Measurements on undoped MgSiP2 (I-42d) find a band gap of 2.2 eV. Within HSE06, Br substituting for P in chalcopyrite MgSiP2 (I-42d) (1 in 32) is found to have a computed maximum gap around the Fermi energy of 1.531 eV and a computed ε(lowest unoccupied) − ε(highest occupied) of 0.396 eV. Within HSE06, neutral antisite Ir on the As sublattice in IrAsTe (P2_13) (48 atoms per supercell) is found to have a computed maximum gap around the Fermi energy of 1.558 eV and a computed ε(lowest unoccupied) − ε(highest occupied) of 1.558 eV. Within HSEsol, CrPO5 (Cc) is found to have a computed maximum gap around the Fermi energy of 3.336 eV, a computed ε(lowest unoccupied) − ε(highest occupied) of 3.336 eV and a maximum spin magnetic moment on a single atom of 0.900 μ_B. A neutral Si vacancy in Zn2GeSiN4 (I-42m) (40-atom cell) was studied in B1WC (remark: doubtful), where its computed maximum gap around the Fermi energy equals 1.221 eV. Substitutional N on the O site (site 2 of 2) in LaYCu2O4 (P-3m1) (1-in-16 replacement) was studied in HSE06, where its computed maximum gap around the Fermi energy equals 2.670 eV, its computed ε(lowest unoccupied) − ε(highest occupied) equals 0.801 eV, its total spin moment per cell equals 1 μ_B and its maximum spin magnetic moment on a single atom equals 0.402 μ_B. Within r2SCAN+rVV10, a neutral Al-on-Zn antisite in ZnCrAlS4 (Imma) (28-atom cell) (remark: doubtful: the moment doesn't fit the electron count, so bands are partly filled on this k-mesh) is found to have a computed maximum gap around the Fermi energy of 1.540 eV and a computed ε(lowest unoccupied) − ε(highest occupied) of 0.000 eV. Within HSE06, a neutral Zn monovacancy (site 2 of 3) in ordered Cd0.625Zn0.375Se (Cm) (32 atoms per supercell) is found to have a computed maximum gap around the Fermi energy of 1.645 eV and a computed ε(lowest unoccupied) − ε(highest occupied) of 0.000 eV. A neutral Na monovacancy (site 2 of 2) in NaBaBO3 (C2/m) (48 atoms per supercell) was studied in HSE06 (remark: doubtful: the run may have ended in a false, metastable or unconverged electronic or spin state), where its computed maximum gap around the Fermi energy equals 5.520 eV and its computed ε(lowest unoccupied) − ε(highest occupied) equals 0.000 eV. In the lab, LiSrBO3 (P21/c) shows an optical gap of 5.81 eV (powder, Gd-doped phosphor study, sol-gel, diffuse reflectance). Substitutional La on the Sr site in LiSrBO3 (P2_1/c) (1-in-4 replacement) was studied in PBEsol, where its computed maximum gap around the Fermi energy equals 3.645 eV and its computed ε(lowest unoccupied) − ε(highest occupied) equals 0.314 eV. In the lab, SnS (Pnma) shows a band gap of 1.1 eV. stannous sulfide (P2_1/m) was studied in DD-r2SCANH, where its computed maximum gap around the Fermi energy equals 0.675 eV and its computed ε(lowest unoccupied) − ε(highest occupied) equals 0.675 eV. Within revPBE0, Ni2FeTaO6 (R3) is found to have a computed maximum gap around the Fermi energy of 4.286 eV, a computed ε(lowest unoccupied) − ε(highest occupied) of 4.286 eV and a maximum spin magnetic moment on a single atom of 4.120 μ_B. Sc4GaAl2N7 (Cm) was studied in r2SCAN+rVV10, where its computed maximum gap around the Fermi energy equals 1.138 eV and its computed ε(lowest unoccupied) − ε(highest occupied) equals 1.138 eV. Substitutional Si on the Sb site in antimony thiophosphate (C222_1) (1-in-8 replacement) was studied in r2SCAN, where its computed maximum gap around the Fermi energy equals 1.697 eV and its computed ε(lowest unoccupied) − ε(highest occupied) equals 0.000 eV. Within r2SCAN+rVV10, a neutral F monovacancy in LiTl2GaF6 (P-3m1) (30 atoms per supercell) is found to have a computed maximum gap around the Fermi energy of 2.679 eV and a computed ε(lowest unoccupied) − ε(highest occupied) of 0.995 eV. In experiments on undoped AgGaS2 (I-42d), the band gap is 2.73 eV. Substitutional Ta on the Ga site in chalcopyrite silver gallium disulfide (1-in-10 replacement) was studied in PBEsol, where its computed maximum gap around the Fermi energy equals 1.068 eV and its computed ε(lowest unoccupied) − ε(highest occupied) equals 0.000 eV. Within HSE06, a neutral Te monovacancy in KBiSTe (R3m) (28 atoms per supercell) is found to have a computed maximum gap around the Fermi energy of 1.738 eV and a computed ε(lowest unoccupied) − ε(highest occupied) of 1.738 eV.